First-principles data

* Cd3Zn3SeTe5 (space group P3m1), uniaxial strain ∥ [0001]: +2%: PET-MAD-S 1.6+D3(BJ) (machine-learned potential) (remark: without LO-TO splitting) highest Γ-point phonon frequency 217 cm^-1
* TaAs2 (space group P6222): HSE enthalpy of formation -0.16 eV/atom
* TiMo2Se6 (space group P3m1), -1.5% (0001) biaxial strain: HISS (remark: doubtful) calculated Eg 0.22 eV
* Mo3Ag (space group P2/m): GGA-PBEsol lowest optical phonon frequency at Γ (imaginary shown as negative) 58.08 cm^-1
* TlBiSe2 (space group R3m): r²SCAN mass density 7.777 g cm⁻³, mean nearest-neighbour (NN) spacing 3.016 angstrom, unit-cell edge length a 4.229 angstrom, lattice constant c 23.63 angstrom, average nearest-neighbor distance at the 6-coordinate Tl site 3.329 angstrom
* ordered CuIn0.5Ga0.5S2 (space group I-42m): r2SCAN+SOC enthalpy of formation -0.69 eV/atom
* NaGaIn2I6 (space group R-3): HSE calculated Eg 1.30 eV
* ordered Mg0.5Zn0.5Se (space group P3m1): WC ΘD (elastic) 235.3 K
* BaBiBS4 (space group C2/m): GGA-PBEsol enthalpy of formation -0.98 eV/atom
* zinc blende GaN, [110], [001] shear strain component = +4.5%: GGA-PBEsol energy relative to the unstrained structure 11.00 meV atom⁻¹, τ 6.883 GPa
* Li2TeF6 (space group P-31m): TASK (remark: doubtful) electron effective mass 2.12 m0
* BiSb3Te4Br4 (space group Cm): MACE-MPA-0+D3(BJ) (machine-learned potential) enthalpy of formation -0.51 eV/atom
* ordered NbW0.5Mo0.5 (space group Fm-3m): optB88-vdW average DOS within approximately ±0.2 eV of the Fermi level 0.594 states/eV per atom, mean magnitude of the group velocity on the Fermi surface 8.169 10⁵ m/s
* Y3Ru2Ni (space group P4/mmm): r²SCAN ab-plane electron-phonon resistivity at 300 K 9.066 μΩ cm, ρph(300 K) along c 5.149 μΩ cm, electron-phonon coupling parameter 0.129, electronic mean free path ℓ at 300 K 23.84 nm
* SrCa2Ga4 (space group Immm), +2.4% (001) biaxial strain: PET-OMAD-S (machine-learned potential) energy relative to the unstrained structure 6.667 meV atom⁻¹, average in-plane normal stress (+ tensile, − compressive) 1.706 GPa
* InGaO3 II, uniaxial strain ∥ [11-20]: -1.5%: r²SCAN static relative permittivity 11.7
* YPO2S (space group P3m1): r²SCAN V/N 16.1 Å3/atom
* Hf2Zr2O (space group P-3m1): GGA-PBEsol average DOS within approximately ±0.2 eV of the Fermi level 0.835 states/eV per atom
* Hg3ZnTe4 (space group Pm), -3.6% uniaxial strain along [100], other dimensions held: HSE calculated minimum direct band gap 0.591 eV
* K2H2Se (space group C2/c): MACE-MPA-0 (machine-learned potential) lowest optical phonon frequency at Γ (imaginary shown as negative) -146.5 cm^-1
* In2Al5Sb4As3 (space group R3m): GGA-PBEsol enthalpy of formation -0.18 eV/atom
* Sb2Se2Te (space group R3m), uniaxial strain ∥ [0001]: +0.5%: rev-vdW-DF2 V/N 29.0 Å3/atom [experimental value: unstrained Sb2Se2Te (R3m): volume 28.79 Å³/atom (diffraction)]
* ordered In0.75Al0.25Sb0.75As0.25 (space group Cm), -1.5% uniaxial deformation along [100], cell otherwise fixed: EV93 calculated Eg 0.47 eV
* LaHg3Al (space group I4mm), under biaxial strain of +1% in the (001) plane, other dimensions fixed: GGA-PBEsol lowest optical phonon frequency at Γ (imaginary shown as negative) 30.97 cm^-1